DFT results

r²SCAN run on V-Fe compound VFe₃ [#221], ε_[111] = +1%, uniaxial (remark: doubtful; without LO-TO splitting) finished: highest optical phonon frequency at Γ = 335 cm-1
HSE06+D3 run on TiAs₂S₆ [#146] finished: average volume per atom = 24 Å³ per atom
PBEsol run on Sc2O3 [C2/m], on the lattice of Ga2O3 (remark: doubtful: a control may not isolate what it is meant to, or may not be quite as described; without LO-TO splitting) finished: highest optical phonon frequency at Γ = 766 cm-1 [measured: unstrained Sc2O3 (Ia-3): highest zone-centre phonon = 669 cm⁻¹ (powder, Raman)]
PBEsol run on ordered Y₂Si₁.₅Ge₀.₅O₇ [#6] finished: lowest zone-center optical phonon frequency (negative if imaginary) = 103.4 cm-1, average high-frequency dielectric constant = 3.421, n_avg (long-wavelength limit, mean over directions) = 1.849
SG4 run on palladium lead fluoride (PdPbF₆) [#148], +2% equibiaxial strain in (0001) finished: computed direct band gap = 1.882 eV
PBEsol run on Mn₃ZnS₂Te₂ [#6], under +3.6% shear between [001] and [010] finished: net spin moment = 0.0 μB/atom
r²SCAN run on In₄Ga₂NPSb₄ [#25] finished: avg. NN distance (Ga) = 2.357 Å
rev-vdW-DF2 run on Sn3SSe5 [P3m1] finished: computed bandgap = 0.3 eV [measured: Sn3SSe5 (alloy, P-3m1): optical gap = 1.41 eV (300 K, piezoreflectance)]
N12 run on Mg2NbPd3 [P4/mmm], +1% biaxial strain in the (100) plane finished: density of states within about 0.2 eV of the Fermi energy = 0.430 states/eV per atom, strain-induced change in total energy = 2.153 meV per atom, half-trace of the in-plane stress tensor (compression negative) = 2.314 GPa
PBEsol run on LiAgAl2TeSe3 [Cm] finished: E_f = -0.7 eV per atom
HSE12+SOC run on CdAl₄Sb₄Se [#160] finished: computed direct band gap = 1.536 eV
PET-OMAD-S (machine-learned potential) run on MgCd₅S₂Te₄ [#156] finished: average volume per atom = 31 Å³ per atom
N12 run on PbCdSn2Se4 [Pmmm], +3.38% shear strain between [100] and [010] (remark: without LO-TO splitting) finished: highest optical phonon frequency at Γ = 140 cm-1
r²SCAN+D3(BJ) run on 1T-SnSe2 [P-3m1], -1% uniaxial strain along [0001] (remark: doubtful: two programs disagree under rev-vdW-DF2) finished: c-axis length = 6.160 Å [measured: unstrained SnSe2 (P-3m1): a = 3.811, c = 6.137 Å (powder X-ray diffraction)]
HSE06 run on CaZnGe [P63/mmc] finished: density of states within about 0.2 eV of the Fermi energy = 0.106 states/eV per atom
LDA run on CsNbCl6 [R-3] finished: lowest zone-center optical phonon frequency (negative if imaginary) = 56.57 cm-1
BEEF-vdW run on Li-Nb-Ir-In compound LiNbIrIn [#216] finished: lowest zone-center optical phonon frequency (negative if imaginary) = 161.8 cm-1
optB88-vdW run on Cu2MgGeS2Te2 [Fmm2], on the lattice of Cu2CdGeS2Te2 (remark: doubtful: the gap is so narrow that the bands may be crossed or inverted) finished: computed direct band gap = 0.146 eV
PBEsol run on lithium lanthanum rhodium antimonide (LiLaRhSb) [#216] (remark: doubtful) finished: average high-frequency dielectric constant = 21.36, n_avg (long-wavelength limit, mean over directions) = 4.622
PBEsol run on Ag-Cd-Bi compound AgCdBi [#12], same cell size and shape as AgZnBi finished: density of states within about 0.2 eV of the Fermi energy = 0.221 states/eV per atom
PBEsol run on magnesium lutetium hafnium oxide (MgLu₂HfO₆) [#148] (remark: without LO-TO splitting) finished: highest optical phonon frequency at Γ = 665 cm-1
HSE06 run on Zn-Ag-In compound ZnAgIn [#129], same cell size and shape as AuAgIn finished: computed bandgap = 0.0 eV
MS-B86bl run on silver strontium antimonide (Ag₄SrSb₂) [#166], same cell size and shape as Ag₄SrAs₂ finished: density of states within about 0.2 eV of the Fermi energy = 0.172 states/eV per atom
r²SCAN+rVV10 run on cubic MgO₂, -2% equibiaxial strain in (001) finished: strain-induced change in total energy = 8.290 meV per atom, half-trace of the in-plane stress tensor (compression negative) = -6.898 GPa